Compound & Symmetry & Case & Functional & Remark & Calculated band-gap energy [eV] & observed \\
\hline
Cd$_{3}$Se$_{2}$Te & P3m1 & uniaxially strained by +2.25% along [0001] & PBE & doubtful: so small a gap may close between the k-points & 0.04 & - \\
MoReS$_{4}$ & Cm & - & optB88-vdW & - & 0.00 & - \\
NaLaTi$_{2}$O$_{6}$ & P4/mmm & with the lattice vectors of NaLaZr$_{2}$O$_{6}$ & r²SCAN0 & - & 3.93 & - \\
SiO$_{2}$ & I4$_{1}$/amd & - & HSE06@PBE & - & 7.86 & SiO2 (quartz, P3121): band gap 9.0 eV (approximate) \\
MgZn$_{3}$S$_{4}$ & Pmm2 & +2% (001) biaxial strain & HSE06@PBE & - & 3.21 & Zn0.75Mg0.25S (alloy, P63mc): band gap 3.95 eV (film, 300 K, optical transmission) \\
CsPbCl3 & I4/mcm & on the lattice of CsPbBr3 & HSE06@PBE & - & 3.28 & - \\
Ba$_{4}$Y$_{2}$ScSbSe$_{10}$ & Cm & - & HSE06 & - & 1.74 & - \\
IrHf$_{2}$NbO$_{8}$ & Cmm2 & - & r2SCAN & - & 0.83 & - \\
InGa$_{5}$N$_{6}$ & P31m & +1% (10-10) biaxial strain & HSE06@PBE & - & 2.43 & - \\
HfS$_{2}$ & Pca2$_{1}$ & - & PBE0@PBE & - & 2.59 & HfS2 (C6): band gap 1.96 eV (indirect) \\
β-InSe & - & (0001)-plane biaxial strain: -4.5%, cell clamped out of plane & HSE06@PBE & - & 1.65 & InSe (P63/mmc): band gap 1.34 eV (as the energy of the lowest free exciton, at 17 K, by optical absorption, on a single crystal) \\
Ba$_{2}$YNbO$_{6}$ & Fm-3m & - & r²SCAN0 & - & 5.50 & band gap 3.8 eV (powder, diffuse reflectance) \\
ilmenite-type LiNbO$_{3}$ & R-3 & - & GW (G0W0@PBE) & - & 5.71 & LiNbO3 (trigonal, R3c): band gap 4.0 eV \\
Ni$_{4}$Si$_{3}$Ge & Pm & - & LAK & - & 0.00 & - \\
FeS & Fm-3m & - & LDA (VWN) & not the ground state & 0.00 & FeS (phase not stated): band gap 0.1 eV \\
YScInN$_{3}$ & I4mm & -1% (100) biaxial strain & PBEsol & - & 0.51 & - \\